When diboron trioxide-I is calculated with r2SCAN+rVV10 (remark: without LO-TO splitting), the highest phonon wavenumber at q = 0 (without LO–TO splitting) is 1471 cm-1. When CrMnTlCl₆ [F4̄3m] is calculated with r2SCAN+U+rVV10, the total magnetic moment per atom is 0.89 μ_B/atom. When Ti3MoC4 [Pm-3m] is calculated with PBEsol with the coupling to phonons, the Sommerfeld constant γ is 11.30 mJ/(mol K²). We ran HSE06 hybrid DFT on Pb₂Li₂Te₃ [R3̄m] and found that its theoretical energy band gap is 1.49 eV. We ran vdW-DF-cx on Ga₃InSeS₃ [P3m1] and found that its average volume per atom is 23.4 Å³/atom. When Na₃Al₃B₄O₁₂ [I4̄3d] is calculated with r2SCAN meta-GGA, the theoretical energy band gap is 5.11 eV. In the lab, RbCl (Fm-3m) shows a formation enthalpy of -430.5 kJ/mol (298 K, thermochemical table). When rock-salt RbCl [Fm-3m] is calculated with r2SCAN+rVV10, the formation energy is -2.28 eV atom⁻¹. We ran PBE, from the optical spectrum on SnPd₂Mg [Fm3̄m] (wavelength: 633, thickness: 10) and found that its free-carrier plasma frequency ωp is 7.14 eV. When Ba3Au2Sc2O5 [I4/mmm] is calculated with r2SCAN meta-GGA, the average volume per atom is 18.8 Å³/atom. When SrGa2Sn2 [I4/mmm] is calculated with r2SCAN meta-GGA, the calculated density is 5.95 g/cc, the E_coh is 3.14 eV atom⁻¹ and the D(EF) is 0.326 per eV per atom. When BiGaO3 [Pm] is calculated with r2SCAN, of the electrons alone, the optical refractive index is 2.256 and the n_max − n_min is 0.254. When V₃BaNaO₉ [P6̄c2] is calculated with HSE06 hybrid DFT, the theoretical energy band gap is 4.63 eV. We ran GGA-PBEsol on IrLaP [I4₁md] and found that its ρel-ph (T = 300 K, lowest-resistivity direction) is 113.38 micro-ohm cm, its resistivity anisotropy ρ_max/ρ_min is 1.02 and its ρ(300 K) for 8 nm × 8 nm wire is 130.5 micro-ohm cm. When Co₂NbLuGe₄ [Immm] is calculated with r2SCAN meta-GGA, the average volume per atom is 15.8 Å³/atom. We ran r2SCAN meta-GGA on Li₂TiSiO₅ (lithium titanosilicate) [P4/nmm] and found that its theoretical energy band gap is 3.84 eV. When LuSI [Pmmn] is calculated with HSE06 hybrid DFT, the theoretical energy band gap is 3.48 eV. When Y₂CI [P6₃/mmc] is calculated with phonons alone in PBEsol, at 300 K, the electron λ_mfp(300 K) is 5.3 nm. When Th₂PdTe₆ [C2/m] is calculated with r2SCAN+rVV10, the calculated density is 7.62 g/cc, the ΔE vs. competing phases is 116 meV atom⁻¹, the E_coh is 4.53 eV atom⁻¹ and the D(EF) is 0.41 per eV per atom. When CaHfRh2 [Fm-3m] is calculated with r2SCAN, for the best-conducting or the mean polarisation (remark: above a zero of ε1 at 2.55 eV that is too damped to count), the ħω_p of the lowest plasmon (most conductive polarisation or polarisation average) is 11.12 eV. When Ti₂Be₃N₄ [P6̄m2] is calculated with r2SCAN+rVV10, the average volume per atom is 8.1 Å³/atom. When GaVO₄ (gallium orthovanadate) [I4₁md] is calculated with r2SCAN meta-GGA, the calculated density is 5.20 g/cc, the ΔE vs. competing phases is 105 meV atom⁻¹ and the E_coh is 5.37 eV atom⁻¹. When Al₈Au [Cmmm] is calculated with r2SCAN meta-GGA, the formation energy is -0.09 eV atom⁻¹. When Cd₂BaP₂ [P3̄m1] (temperature: 300) is calculated with Boltzmann equation in PET-OMat, on a structure that the potential relaxed and DFT didn't, the off-diagonal share of the lattice thermal conductivity at 300 K in an MLIP-based BTE calculation is 2 %, the 4-phonon scattering normalised by total scattering for heat-transporting modes at 300 K (phonon Boltzmann equation, MLFF) is 21 % and the mean free path above which phonons carry half of the heat at 300 K (Boltzmann transport, machine-learned potential) is 31.2 nm. When Zr₂CaSrO₆ [Pmn2₁] is calculated with GW (G₀W₀@r2SCAN), the theoretical energy band gap is 6.13 eV.